DFT results

TiRuO3 in R3c, at 5 GPa
functional: PW91
mean atomic volume: 10.2 Å^3/atom

tetragonal Si3 Sr5 in I4/mcm, No. 140, (001) in-plane biaxial strain of +0.5%
functional: PBE
remark: doubtful
electronic density of states near the Fermi level (within about 0.4 eV): 0.482 states/eV per atom

orthorhombic N5 Nb4 Ti1 in Immm, No. 71
functional: PBEsol
mass per unit volume: 7.923 g/cm^3
avg. NN distance r$_{NN}$: 2.145 Å
lattice parameter along the a axis: 3.056 Å
b-axis lattice constant: 4.321 Å
c: 15.54 Å
average distance from the Ti site to its 6 nearest neighbors: 2.112 Å

rhombohedral Co1 Pd1 in R$\bar{3}$m, No. 166
functional: PBEsol
remark: doubtful: it includes the strain energy of another functional's geometry
E − E(P3m1): 37.67 meV per atom

zinc-blende ZnS
functional: AM05
mean atomic volume: 19.3 Å^3/atom
expt.: volume 20.51 Å³/atom (diffraction)

orthorhombic Hf1 O8 Zr3 in Pmm2, No. 25, (010) in-plane biaxial strain of +1.5%
functional: PBE
strain energy E$_s$: 3.613 meV per atom
average in-plane stress (tensile positive): 3.180 GPa

molybdenum(IV) telluride, atomically thin sheet, strained +0.5% along both in-plane axes
functional: LDA
effective mass of electrons: 0.53 m0

α-quartz SiO2 in P3221
functional: PW91
calculated smallest valence-to-conduction band gap at the same k-point: 6.027 eV
expt.: SiO2 (P42/mnm): optical gap 8.75 eV (single crystal, 290 K, optical absorption threshold)